Calculated properties

In experiments on unstrained Na3MnCPO7 (P21/m), the volume is 12.04 Å³/atom (diffraction). At the PBEsol level, Na3MnCPO7 in No. 11 (+2% uniaxial deformation along [001]) shows a V/N of 12.0 Å³ per atom.

At the PET-OMat-S (machine-learned potential) level, WSiC2 in No. 8 (ε_biax = -1.6% in the (001) plane) shows a V/N of 11.5 Å³ per atom.

At the PET-OMat-S (machine-learned potential) level, MnSn in No. 198 shows a V/N of 18.1 Å³ per atom.

According to PET-OMAD-S (machine-learned potential), Au5Ag in P2/m has a V/N of 16.9 Å³ per atom.

Experiment gives unstrained SiO2 (P63/mmc) a volume of 15.23 Å³/atom (diffraction). According to RPBE, beta-tridymite SiO2 in No. 194 (+0.8% uniaxial deformation along [0001]) has a V/N of 17.8 Å³ per atom.

According to rVV10, MgGe2ZrO5 in No. 156 (ε_biax = +1.5% in the (0001) plane) has a V/N of 15.6 Å³ per atom.

At the PBEsol level, Ge3SSe2 in Immm shows a V/N of 20.6 Å³ per atom.

Experiment gives unstrained FeAl (Pm-3m) a volume of 12.32 Å³/atom (diffraction). At the PBEsol level, CsCl-type FeAl (ε_biax = +2% in the (110) plane) shows a V/N of 11.9 Å³ per atom.

According to MACE-MPA-0+D3(BJ) (machine-learned potential), Ga3Al3NP5 in No. 8 (+2% uniaxial deformation along [010]) has a V/N of 18.7 Å³ per atom.

At the PBEsol level, Ca2MgF6 in No. 71 shows a V/N of 12.2 Å³ per atom.

According to PET-OMat-S (machine-learned potential), VNbO4 in No. 65 (ε_biax = +2% in the (010) plane) has a V/N of 12.0 Å³ per atom.

Measurements on Sn (Fd-3m) at ambient pressure find a volume of 34.19 Å³/atom (diffraction). At the CHGNet 0.3.0 (machine-learned potential) level, α-Sn in No. 227 (at a pressure of 3 GPa) shows a V/N of 34.1 Å³ per atom.

At the PET-OMat-S (machine-learned potential) level, Pb2Cd2SnTe5 in R3m shows a V/N of 32.2 Å³ per atom.

According to PBEsol, RbBi2 in Fd-3m has a V/N of 36.1 Å³ per atom.

At the SevenNet-l3i5 (machine-learned potential) level, Zn3SeTe2 in No. 36 (ε_biax = +3% in the (001) plane) shows a V/N of 28.7 Å³ per atom.

According to MACE-MPA-0+D3(BJ) (machine-learned potential), YIn2AlO6 in No. 146 (+0.8% uniaxial deformation along [0001]) has a V/N of 12.2 Å³ per atom.

At the PBEsol level, FeCoB in Ima2 (+1.5% biaxial strain in the (001) plane) shows a V/N of 8.7 Å³ per atom.

In the lab, unstrained NiAl (Pm-3m) shows a volume of 11.96 Å³/atom (diffraction). At the PBE level, beta-NiAl (+1.2% uniaxial deformation along [001]) shows a V/N of 12.1 Å³ per atom.

At the PET-OMat-S (machine-learned potential) level, ordered In0.125Al0.875N in No. 8 (+1.6% uniaxial deformation along [100]) shows a V/N of 11.3 Å³ per atom.

According to PBE, Nb2MnSi6 in No. 21 has a V/N of 13.8 Å³ per atom.

At the PBE level, TiWN2 in No. 156 shows a V/N of 11.9 Å³ per atom.

According to PBEsol, CoCuAl2 in No. 123 has a V/N of 12.0 Å³ per atom.

According to r²SCAN, Rb5AgTe3 in P-62m has a V/N of 49.2 Å³ per atom.

At the GFN1-xTB (tight binding) level, Ga2AlP2As in No. 156 (+1% uniaxial deformation along [1-100]) shows a V/N of 22.4 Å³ per atom.